PET-OMat-S (machine-learned potential) run on Ir2NiCu5 (C2/m) finished: average volume per atom = 12.7 Å³/atom
PET-MAD-S 1.6 (machine-learned potential) run on silicon diselenide (Fd-3m) finished: average volume per atom = 48.3 Å³/atom; vs measured: SiSe2 (Ibam): volume 28.25 Å³/atom (diffraction)
GFN1-xTB (tight binding) run on fcc ruthenium metal, +1% (111) biaxial strain finished: average volume per atom = 14.3 Å³/atom; vs measured: unstrained Ru (P63/mmc): volume 13.57 Å³/atom (diffraction)
DFT-r2SCAN run on iron tetraboride (Pnnm), uniaxial [010] strain of +2% finished: average volume per atom = 7.2 Å³/atom; vs measured: unstrained FeB4 (Pnnm): volume 7.28 Å³/atom (diffraction)
DFT-r2SCAN run on Ag8SiGe3S12 (P1) finished: average volume per atom = 22.0 Å³/atom
DFT-PBEsol run on Hf2GeSiO8 (I-4), +1% (001) biaxial strain finished: average volume per atom = 10.0 Å³/atom
SevenNet-0+D3(BJ) (machine-learned potential) run on neptunium trifluoride (P6_3/m) finished: average volume per atom = 15.5 Å³/atom
DFT-PBEsol run on PbCd4S3Se2 (C2/m) finished: average volume per atom = 21.9 Å³/atom